DFT results

A bromine dopant on an oxygen site (BrO) (site 3 of 4) in CaGa4O7 (#15) (1-in-14 replacement) was studied in r2SCAN, where its lattice constant a equals 13.43 Å, its lattice constant b equals 9.311 Å, its lattice constant c equals 5.746 Å, its mean distance from the doped site to its 2 nearest neighbours equals 2.509 Å and its change in volume per atom equals 5.787 %.

A hafnium dopant on a zirconium site (HfZr) in ZrF4 (#141) (1-in-8 replacement) was studied in HSE06, where its lattice constant a equals 6.521 Å, its lattice constant c equals 5.781 Å, its mean distance from the doped site to its 8 nearest neighbours equals 2.115 Å and its change in volume per atom equals -0.086 %.

Zr5In (Cmmm) was studied in r2SCAN, where its lattice constant a equals 4.473 Å, its lattice constant b equals 13.77 Å, its lattice constant c equals 4.436 Å, its density equals 6.940 g/cm³, its mean distance to the nearest neighbour equals 3.150 Å and its shortest distance between two atoms equals 3.150 Å.

Within r2SCAN, Ag2CuZn3 (Cmmm) is found to have a lattice constant a of 4.246 Å, a lattice constant b of 12.75 Å, a lattice constant c of 6.436 Å, a density of 9.064 g/cm³, a mean distance to the nearest neighbour of 2.589 Å and a shortest distance between two atoms of 2.542 Å.

In2AsBi (#122) was studied in r2SCAN, where its lattice constant a equals 6.445 Å, its lattice constant c equals 12.77 Å, its density equals 6.431 g/cm³, its mean distance to the nearest neighbour equals 2.728 Å and its shortest distance between two atoms equals 2.669 Å.

AgCuAsO4 (#82) was studied in r2SCAN, where its lattice constant a equals 5.667 Å, its lattice constant c equals 5.892 Å, its density equals 5.447 g/cm³, its mean distance to the nearest neighbour equals 1.832 Å and its mean distance from Cu to its 4 nearest neighbours equals 1.948 Å.

Within r2SCAN, Cu2HgSnSe3Te (#8) is found to have a lattice constant a of 8.448 Å, a lattice constant b of 8.429 Å, a lattice constant c of 7.187 Å, a density of 6.461 g/cm³, a mean distance to the nearest neighbour of 2.497 Å and a mean distance from Hg to its 4 nearest neighbours of 2.732 Å.

Within r2SCAN, a selenium dopant on an antimony site (SeSb) in Al8PAs6Sb (#25) (1-in-4 replacement) is found to have a lattice constant a of 8.059 Å, a lattice constant b of 8.065 Å, a lattice constant c of 5.686 Å, a mean distance from the doped site to its 4 nearest neighbours of 2.551 Å and a change in volume per atom of -0.956 %.

Within r2SCAN, thortveitite-type Sc2Si2O7 is found to have a lattice constant a of 6.513 Å, a lattice constant b of 8.499 Å and a lattice constant c of 4.689 Å. Measurements on Sc2Si2O7 (C2/m) find a = 6.505, b = 8.501, c = 4.68 Å (295 K, powder X-ray diffraction, on the paper's own axes).

A tin dopant on a gold site (SnAu) in Nb3Au2 (#139) (1-in-10 replacement) was studied in r2SCAN, where its lattice constant a equals 3.411 Å, its lattice constant c equals 15.35 Å, its mean distance from the doped site to its 14 nearest neighbours equals 3.080 Å and its change in volume per atom equals 0.950 %.

Within r2SCAN, a gallium dopant on a zinc site (GaZn) (site 1 of 7) in ordered Mg0.125Zn0.875O (#160) (1-in-21 replacement) is found to have a lattice constant a of 3.228 Å, a lattice constant c of 63.09 Å, a mean distance from the doped site to its 4 nearest neighbours of 1.881 Å and a change in volume per atom of 0.487 %.

Within PBEsol, a copper dopant on a cobalt site (CuCo) (site 4 of 7) in Co7Pd2Ni (#156) (14.3% Cu-doped) is found to have a lattice constant a of 2.552 Å, a lattice constant c of 20.40 Å, a mean distance from the doped site to its 12 nearest neighbours of 2.569 Å and a change in volume per atom of 0.762 %.

Within r2SCAN, a molybdenum dopant on a titanium site (MoTi) (site 2 of 3) in Ti3WAl2C2 (#156) (1-in-12 replacement) is found to have a lattice constant a of 3.020 Å, a lattice constant c of 13.65 Å, a mean distance from the doped site to its 3 nearest neighbours of 2.116 Å and a change in volume per atom of -0.638 %.

PdCuSn (#129) was studied in r2SCAN, where its lattice constant a equals 3.932 Å, its lattice constant c equals 6.512 Å, its density equals 9.522 g/cm³, its mean distance to the nearest neighbour equals 2.683 Å and its mean distance from Pd to its 9 nearest neighbours equals 2.725 Å.

Within r2SCAN+D3(BJ), TaMoS4 (#51) is found to have a lattice constant a of 12.20 Å, a lattice constant b of 3.258 Å, a lattice constant c of 5.648 Å, a density of 5.992 g/cm³, a mean distance to the nearest neighbour of 2.422 Å and a mean spacing of the layers of 6.102 Å.

RhCuSe4 (#10) was studied in r2SCAN, where its lattice constant a equals 4.964 Å, its lattice constant b equals 3.637 Å and its lattice constant c equals 6.872 Å.

A tellurium dopant on a selenium site (TeSe) (site 2 of 3) in Pb7S4Se3 (#1) (1-in-6 replacement) was studied in r2SCAN, where its lattice constant a equals 4.302 Å, its lattice constant b equals 4.302 Å, its lattice constant c equals 21.61 Å, its mean distance from the doped site to its 6 nearest neighbours equals 3.114 Å and its change in volume per atom equals 1.669 %.

Within r2SCAN, Y3Cu2Ga9 (#12) is found to have a lattice constant a of 12.84 Å, a lattice constant b of 9.846 Å and a lattice constant c of 4.163 Å.

ordered Zr0.5Ti1.5Mn (#123) was studied in r2SCAN, where its lattice constant a equals 3.009 Å, its lattice constant c equals 10.24 Å, its density equals 6.175 g/cm³, its mean distance to the nearest neighbour equals 2.607 Å and its mean distance from Zr to its 12 nearest neighbours equals 3.080 Å.

Within PBEsol, SrCaZn2Sn2 (#12) is found to have a lattice constant a of 7.946 Å, a lattice constant b of 4.611 Å, a density of 5.460 g/cm³, a mean distance to the nearest neighbour of 2.872 Å and a mean distance from Sr to its 14 nearest neighbours of 3.591 Å.

AuBiTe (#198) was studied in r2SCAN, where its lattice constant a equals 6.965 Å, its density equals 10.49 g/cm³, its mean distance to the nearest neighbour equals 2.890 Å and its shortest distance between two atoms equals 2.889 Å.

Within r2SCAN, La2Pd4InSi3 (#115) is found to have a lattice constant a of 4.323 Å and a lattice constant c of 10.37 Å.

Within r2SCAN, As substituting for S (next to 2 Cd and 2 Zn) in CdZn3S2Se2 (Amm2) (12.5% As) is found to have a lattice constant a of 3.966 Å, a lattice constant b of 8.016 Å, a lattice constant c of 11.43 Å, a mean distance from the doped site to its 4 nearest neighbours of 2.477 Å and a change in volume per atom of 0.699 %.

Within r2SCAN, a barium dopant on a calcium site (BaCa) in CaMgNi2In4 (#38) (1-in-4 replacement) is found to have a lattice constant a of 7.614 Å, a lattice constant b of 4.305 Å, a lattice constant c of 10.06 Å, a mean distance from the doped site to its 13 nearest neighbours of 3.335 Å and a change in volume per atom of 2.223 %.

Ga2Se2Te (#109) was studied in HSE06, where its lattice constant a equals 7.359 Å and its lattice constant c equals 10.90 Å. Experiment gives Ga2Se2Te (I41md) a = 7.261, c = 10.72 Å (diffraction).

Within r2SCAN, β-Zn2V2O7 (C2/m) is found to have a lattice constant a of 6.481 Å, a lattice constant b of 8.504 Å, a lattice constant c of 4.988 Å, a density of 4.298 g/cm³, a mean distance to the nearest neighbour of 1.769 Å and a mean distance from Zn to its 6 nearest neighbours of 2.120 Å.

Within r2SCAN, a selenium dopant on a tellurium site (SeTe) in Sc2GeTe (#160) (1-in-7 replacement) is found to have a lattice constant a of 3.985 Å, a lattice constant c of 20.35 Å, a mean distance from the doped site to its 6 nearest neighbours of 2.933 Å and a change in volume per atom of -1.331 %.

LuScCu2O2Se2 (#99) was studied in PBEsol, where its lattice constant a equals 3.716 Å and its lattice constant c equals 8.598 Å.

Within PBEsol, fergusonite GdNbO4 is found to have a lattice constant a of 7.053 Å, a lattice constant b of 11.03 Å, a lattice constant c of 5.083 Å and a β of the conventional cell of 131.0 °. Measurements on GdNbO4 (C2/c) find b = 11.09 Å (diffraction, on the paper's own axes).

Within r2SCAN, AuCuF6 (#148) is found to have a lattice constant a of 5.260 Å.

Within r2SCAN, an indium dopant on a hafnium site (InHf) in tetragonal SrHfO3 (#140) (1-in-6 replacement) is found to have a lattice constant a of 5.749 Å, a lattice constant c of 8.331 Å, a mean distance from the doped site to its 6 nearest neighbours of 2.142 Å and a change in volume per atom of 0.658 %.

Within r2SCAN, a cobalt dopant on a niobium site (CoNb) in NbS (#164) (1-in-18 replacement) is found to have a lattice constant a of 3.296 Å, a lattice constant c of 6.612 Å, a mean distance from the doped site to its 6 nearest neighbours of 2.490 Å and a change in volume per atom of -0.197 %.